DFT results

Q: What does DFT-r2SCAN give for Li3CaGa2 (space group C2/m)?
A: The crystallographic density Dx is 2.87 g/cc, the ΔE vs. competing phases is 27 meV/atom, the cohesive energy of the solid is 2.40 eV/atom and the DOS at the Fermi level is 0.33 per eV per atom.

Task: estimate the r²SCAN, from the optical spectrum result for rocksalt tantalum monocarbide (space group Fm3̄m).
Answer: Drude plasma frequency 8.44 eV
Experiment gives it a plasma energy of 7.9 eV (fit to optical phase data).

Task: estimate the DFT-r2SCAN result for petedunnite (CaO₆Si₂Zn) (space group C2/c).
Answer: G 62 GPa and tensile modulus 158 GPa

Q: What does BSE on r²SCAN give for orthorhombic PPbS₄Tl (space group Pnma)?
A: The X-ray linear dichroism (XLD) at the sulfur K edge is 0.26 Mb and the BSE core-exciton binding energy of the first S K-edge peak is -0.8 eV.

Q: What does evGW0 from r²SCAN give for ZnInON (space group P3m1)?
A: The minimum vertical QP gap in eigenvalue-only self-consistent GW with fixed W (evGW0) is 1.08 eV.

Task: estimate the DFT-r2SCAN result for rhombohedral C₂TiW (space group R3̄m).
Answer: formation energy -0.50 eV/atom

Q: What does DFT-HSE06 give for monoclinic aluminium telluride (space group Cc)?
A: The atomic volume is 32.6 Å3/atom.

Task: estimate the r²SCAN+rVV10 result for monoclinic P₃SbSn₂Zn₂ (space group C2).
Answer: κL along the highest-κ direction at 300 K (r2SCAN, BTE) 20.07 W/m·K

Task: estimate the DFT-r2SCAN result for SrAl2As2O7 (space group R32).
Answer: net magnetic moment μ 0.00 μB/atom

Task: estimate the DFT-HSE06 result for fergusonite lutetium niobate (space group C2/c).
Answer: largest eigenvalue of the κl tensor at 300 K (HSE06 + BTE) 5.02 W/m·K

Q: What does DFT-r2SCAN give for the (201) surface of Y5NiS4 (space group C2/m) (no spin)?
A: The surface energy γ is 0.95 J/m².

Q: What does DFT-r2SCAN give for rhombohedral O₆Pr₃Tb (space group R3̄)?
A: The crystallographic density Dx is 6.55 g/cc and the ΔE vs. competing phases is -2 meV/atom.

Q: What does r²SCAN+rVV10 give for the (10-2) surface of RbCOF3 (space group P21/c)?
A: The valence band maximum below the vacuum level is 7.48 eV.

Q: What does an independent-particle absorption spectrum (r²SCAN, shifted to HSE06's gap) give for orthorhombic caesium ruthenate (space group Pnma) (gap: HSE06, wavelength: 589, thickness: 200)?
A: The computed offset of the absorption edge above Eg is 0.02 eV, the 589 nm refractive index is 1.91 and the Δn at 589 nm is 0.034.

Task: estimate the DFT-r2SCAN result for kesterite-type CZTSe.
Answer: crystallographic density Dx 5.63 g/cc, ΔE vs. competing phases 6 meV/atom and cohesive energy of the solid 3.30 eV/atom
Experimentally, it has a density of 5.68 g/cm³ (tetragonal, experimental).

Q: What does DFT-r2SCAN give for the (210) surface plane of CuAu-ordered GaAs₀.₅P₀.₅?
A: The surface energy γ is 0.99 J/m².

Task: estimate the DD-r²SCANH result for cubic boron phosphide.
Answer: DD-r²SCANH direct–fundamental gap difference Eg,dir − Eg 2.28 eV

Q: What does DFT-r2SCAN give for Sr5Nb4O15 (space group P-3c1)?
A: The crystallographic density Dx is 5.45 g/cc, the ΔE vs. competing phases is -20 meV/atom and the cohesive energy of the solid is 6.44 eV/atom.
In experiments on Sr5Nb4O15 (phase not stated), the density is 5.49 g/cm³ (from XRD lattice parameters).

Q: What does DFT-r2SCAN give for rhombohedral zirconium monoboride (space group R3̄m)?
A: The r2SCAN square-wire resistivity ρ (w = 8 nm, T = 300 K, any SOC correction included) is 25.7 μΩ·cm, the Drude relaxation time at 300 K (r2SCAN, with any spin-orbit correction) is 20.1 fs, the electron-phonon resistivity at 77 K in the Ziman approximation is 1.77 μΩ·cm, the plasma energy ħω_p calculated with r2SCAN, including any SOC shift is 3.75 eV, the temperature coefficient of the phonon-limited resistivity at 300 K (r2SCAN, with any spin-orbit correction) is 0.408 % per K and the r2SCAN electrical resistivity anisotropy ratio (max/min, including any SOC correction) is 4.19.

Q: What does DFT-r2SCAN give for NaBaNb2O6 (space group P4/mmm)?
A: The λ⟨ω²⟩ (r2SCAN, with any SOC correction) is 492 meV², the logarithmic average phonon frequency ω_log in r2SCAN, including any spin-orbit correction is 36.5 meV and the thermodynamic critical field μ₀H_c(T = 0 K) is 0 mT.

Task: estimate the r²SCAN+rVV10 result for Ba2NdSbO6 (space group R-3).
Answer: formation energy -2.93 eV/atom

Task: estimate the DFT-r2SCAN result for tetragonal AlGd₃O (space group P4/mbm) (temperature: 300) (remark: without scattering by electrons or spins; metallic, and in good metals electrons carry most of the heat; the lattice part leaves out scattering by electrons, so may be too high).
Answer: κL along the highest-κ direction at 300 K (r2SCAN, BTE) 4.68 W/m·K, directionally averaged lattice thermal conductivity κl at 300 K for a monoisotopic composition (Peierls–Boltzmann equation, r2SCAN) 4.20 W/m·K, κph,a (300 K, r2SCAN BTE) 4.68 W/m·K, BTE-calculated b-direction phonon thermal conductivity κph at 300 K in r2SCAN 4.68 W/m·K and c-axis κ_lat at 300 K from first-principles Boltzmann transport (r²SCAN) 3.11 W/m·K

Task: estimate the HSE06, on the structure from r²SCAN+U, of the electrons alone, at long wavelengths result for trigonal Ba₆Mo₃O₁₄ (space group P3).
Answer: refractive index anisotropy (Δn) 0.019 and real part of the refractive index 1.878

Q: What does DFT-r2SCAN give for monoclinic Ag₂CdSSe₃Si (space group Cm)?
A: The atomic volume is 24.8 Å3/atom.

Q: What does HSE06+D3 give for 3R-MoS2 (space group R3m)?
A: The computed lowest direct bandgap is 2.35 eV, the crystallographic density Dx is 5.34 g/cc and the ΔE vs. competing phases is -259 meV/atom.
In experiments on it, the density is 5.0098 g/cm³ (3R, single crystal).

Task: estimate the r²SCAN+rVV10 result for NiHfCl6 (space group P-31c).
Answer: net magnetic moment μ 0.00 μB/atom

Q: What does DFT-r2SCAN give for orthorhombic AuMgNa (space group Pnma)?
A: The net magnetic moment μ is 0.00 μB/atom.

Q: What does r²SCAN+rVV10 give for Gd3AsS2 (space group P-3m1)?
A: The bulk modulus is 91 GPa.

Task: estimate the DFT-r2SCAN result for the (112) surface of Mn2AgZn9 (space group P4/mmm).
Answer: surface energy γ 1.06 J/m²

Task: estimate the DFT-r2SCAN result for cubic ordered CdTe₀.₈₇₅S₀.₁₂₅ (space group F4̄3m).
Answer: electron effective mass m* 0.12 m_e

Q: What does r²SCAN+rVV10 give for the (010) surface of AgCuHgSiS4 (space group Pc)?
A: The valence band maximum below the vacuum level is 5.57 eV.

Task: estimate the perturbation theory (r²SCAN) result for tetragonal Mg₄SSe₂Te (space group P4̄m2).
Answer: electronic relative permittivity εel provided to AMSET 4.4